| Compound | Space group | Case | Theory | Remark | Result | lab value |
|---|---|---|---|---|---|---|
| Co3NiB4 | Pm | - | r2SCAN meta-GGA | - | ΔE_f -0.29 eV/atom | - |
| BaPtIrGe2 | I-4m2 | neutral Ir-site vacancy (V_Ir), relative to the pure elements, supercell of 25 atoms | MACE-MPA-0 (machine-learned potential) | - | defect formation energy 0.75 eV | - |
| Bi2Sb4S2Te7 | P3m1 | neutral Sb on the S site (Sb_S) (6-fold site), 45-atom supercell | vdW-DF-cx | - | calculated widest DOS gap near the Fermi level E_F 0.238 eV; calculated ε(lowest unoccupied) − ε(highest occupied) 0.000 eV | - |
| Ir13AuRh2 | Pmma | dopant pair: middle | r2SCAN meta-GGA | - | DOS within ~0.4 eV of E_F 0.919 states/eV per atom | - |
| Co4SnSb12 | Im-3 | Zn substituting for Co, 1 in 8 | HSE06 hybrid DFT | - | DOS within ~0.4 eV of E_F 0.269 states/eV per atom | - |
| Sc2PdGa3 | P63/mmc | - | DFT (PBEsol) | - | calculated VBM–CBM gap 0.00 eV | - |
| MgZn4SeTe4 | Cm | - | RS-DDH | - | calculated VBM–CBM gap 1.63 eV | - |
| Ca5Mg4Al | P4/mmm | - | DFT-LDA | - | DOS within ~0.2 eV of E_F 0.815 states/eV per atom | - |
| BiAlTe3 | P21/m | (010) face, slab thickness = 12.4 Å | r2SCAN+D3(BJ)-ATM | - | ionisation energy 5.37 eV | - |
| TiWGe2Si2 | F222 | - | BLYP | - | DOS within ~0.4 eV of E_F 0.360 states/eV per atom | - |
| Co2AgCu | R3m | (11-20) surface, 3.9 Å film | r2SCAN meta-GGA | - | work function Φ 4.25 eV | - |
| niobia | C2/m | - | DFT (PBEsol) | - | polycrystalline Poisson's ratio ν (Hill average) 0.334; longitudinal sound speed in the polycrystalline material 5.082 km s⁻¹; transverse sound velocity v_t of the polycrystalline aggregate 2.539 km s⁻¹; elastic Debye temperature θ_D 326.5 K | Nb2O5 (P2/m): Poisson's ratio = 0.32 (polycrystal, 295 K, sonic resonance) |
| Y6ZrO12 | R-3 | neutral O interstitial, 38-atom cell, from the pure elements | r2SCAN meta-GGA | - | defect formation energy 0.48 eV | - |
| SnGe3Si | Cm | Ga at the Ge position (Ga_Ge) (site 4 of 6), substituted fraction x = 1/18 | DFT (PBEsol) | doubtful | energy of substitution 0.00 eV | - |
| Y2RhSn | P21/m | - | TM | doubtful: it includes the strain energy of another functional's geometry | ΔE_f -0.80 eV/atom | - |
| Au3Sb2 | P21/c | - | DFT (PBEsol) | - | DOS within ~0.4 eV of E_F 0.361 states/eV per atom | - |
| Ba2Sr4Bi3O2 | I4/mmm | (101) face, slab thickness = 14.9 Å | DFT (PBEsol) | - | work function Φ 2.86 eV | - |
| InAl4P3Sb2 | R3m | (11-20) face, slab thickness = 8.2 Å | r2SCAN+SOC | doubtful: it includes the strain energy of another functional's geometry | surface energy σ 0.64 J/m² | - |
| Sc8Ta | I4/mmm | - | DFT (PBEsol) | - | atomic volume 22.5 Å³/atom | - |
| MnFe2Ni | P3m1 | - | r2SCAN meta-GGA | doubtful: the cell's symmetry or starting geometry may have kept it from a lower structure | DOS within ~0.4 eV of E_F 0.946 states/eV per atom; spin polarisation near the Fermi level -65.96 % | - |
| HgPbGe4Se4Te2 | Cm | - | DFT (PBEsol) | - | mean bond length at the Pb site for 6-fold coordination 3.085 Å; mean bond length at the Hg site for 6-fold coordination 3.008 Å | - |
| Ca2SnSe4 | Cmmm | - | BEEF-vdW | - | calculated widest DOS gap near the Fermi level E_F 0.859 eV; calculated ε(lowest unoccupied) − ε(highest occupied) 0.485 eV | - |
| Pd4Ag5 | I4/mmm | - | r2SCAN+D3(BJ) | - | DOS within ~0.2 eV of E_F 0.328 states/eV per atom | - |
| trirutile MgBi2O6 | - | W at the Bi position (W_Bi), substituted fraction x = 1/8 | r2SCAN meta-GGA | - | unit cell dimension a 4.828 Å; cell length c 9.747 Å; average of the 6 shortest interatomic distances from the doping site 1.937 Å; relative variation of the volume per atom -0.745 % | - |